DFT results

ScCo (Pm-3m)
functional: DFT (r2SCAN)
degree of current spin polarization (negative when minority-spin dominated): 0.00 %
lowest plasma frequency ω_p along any direction: 3.52 eV
plasma frequency maximized over polarization directions: 3.52 eV
resistivity × mean free path (ρλ): 20.7 10⁻¹⁶ Ω m²
resistivity times electron mean free path along the axis where the product is smallest: 20.7 10⁻¹⁶ Ω m²
resistivity–mean free path product along the least favorable axis: 20.7 10⁻¹⁶ Ω m²

Na2Ti3O7 (disodium trititanate) (P21/m)
functional: DFT (r2SCAN)
magnetic moment per atom: 0.00 Bohr magnetons per atom

CaCuSb (P63/mmc)
functional: DFT (r2SCAN)
degree of current spin polarization (negative when minority-spin dominated): 0.00 %
lowest plasma frequency ω_p along any direction: 0.22 eV
plasma frequency maximized over polarization directions: 0.44 eV
resistivity times electron mean free path along the axis where the product is smallest: 904.2 10⁻¹⁶ Ω m²
rms Fermi velocity: 2.79 10⁵ m/s
plasma frequency ω_p along a: 0.44 eV

hexagonal Sb2Te
functional: r2SCAN+D4
bulk modulus B_0: 33 GPa

AlTeI (Pnma), (1 0 0)-oriented surface
functional: r2SCAN+rVV10
ionization potential: 6.15 eV

BaInSn (P63/mmc), (10-14)-oriented surface
functional: DFT (r2SCAN)
r2SCAN E_ads(CO2, molecular): -1.09 eV

Dy2FeN3 (Immm), point defect F_i
functional: DFT (PBEsol)
remark: with one N atom pushed out of its site
change in cell volume induced by one extra fluorine atom: 12.4 Å3

KCu7In8S16 (I-4)
functional: r2SCANh
ΔE_f: -0.69 eV atom⁻¹

Sr6Si2O (P21/c)
functional: DFT (r2SCAN)
mean atomic volume: 31.5 Å3/atom

zinc-blende ZnS (F-43m), (2 1 0)-oriented surface
functional: DFT (r2SCAN)
r2SCAN E_ads(H2, molecular): -0.10 eV

BaPt3Ga5 (Cmcm)
functional: r2SCAN, harmonic
lowest optical phonon frequency ω_opt(Γ) in r2SCAN (< 0 if imaginary): 24 cm-1
highest Γ-point phonon frequency without LO-TO splitting (r2SCAN): 265 cm-1
lowest phonon frequency at cell-doubling wave vectors from r2SCAN (negative values denote imaginary modes): -34 cm-1
r2SCAN most negative phonon frequency (0 if no imaginary modes): -34 cm-1
highest r2SCAN phonon frequency: 277 cm-1

B1 magnesium telluride
functional: r2SCAN+rVV10
mass density: 4.85 g/cm3
formation energy with respect to competing phases: 36 meV atom⁻¹
atomisation energy per atom: 3.15 eV atom⁻¹
measured: MgTe (hexagonal, P63mc): density 3.86 g/cm³; MgTe (phase not stated): cohesive energy 132 kcal/mol (four-coordinate structure)

CaMoO4 (calcium molybdenum oxide) (C2/m), (0 0 1)-oriented surface
functional: DFT (r2SCAN)
surface energy: 0.38 J/m²

La7Ni16 (I-42m)
functional: DFT (r2SCAN)
mass density: 8.36 g/cm3
formation energy with respect to competing phases: -17 meV atom⁻¹
atomisation energy per atom: 4.71 eV atom⁻¹
N(E_F): 0.56 per eV per atom

DyCu4Ag (F-43m)
functional: DFT (r2SCAN)
bulk modulus B_0: 121 GPa

Pd2AuBi (Pmma)
functional: r2SCAN+rVV10
average energy of a set of vacancies: 0.41 eV

Y6Zn23 (Fm-3m)
functional: DFT (r2SCAN)
mean atomic volume: 17.1 Å3/atom

CsFe(SO4)2 (P-3)
functional: r2SCAN+U
maximum on-site magnetic moment: 4.08 μ_B
μ_0M_s: 0.00 T
energetic preference for ferromagnetism over the lowest-lying alternative ordering: -5 meV per magnetic atom

BiICl2 (C2/m)
functional: r2SCAN+rVV10
mean atomic volume: 35.2 Å3/atom

CuMg2InS4 (Pmn21)
functional: hybrid DFT (HSE06)
theoretical bandgap: 2.50 eV

La5Si3 (P63/mcm)
functional: DFT-LDA
mean atomic volume: 27.6 Å3/atom
measured: La5Si3 (I4/mcm): volume 28.05 Å³/atom (diffraction)

Cd4TeSe3 (Pmm2), Na on Cd's site
functional: the study of a defect (r2SCAN+rVV10, against HSE06's band edges, with one trapped carrier's self-interaction removed)
defect formation energy E_f (E_F at midgap, most favorable chemical potentials): 0.82 eV

LiTi4N5 (C2/m), (2 0 1)-oriented surface
functional: DFT (r2SCAN)
surface energy: 1.39 J/m²

Mg24NiB8N24 (P3m1), no spin
functional: DFT (r2SCAN)
ΔE_f: -0.96 eV atom⁻¹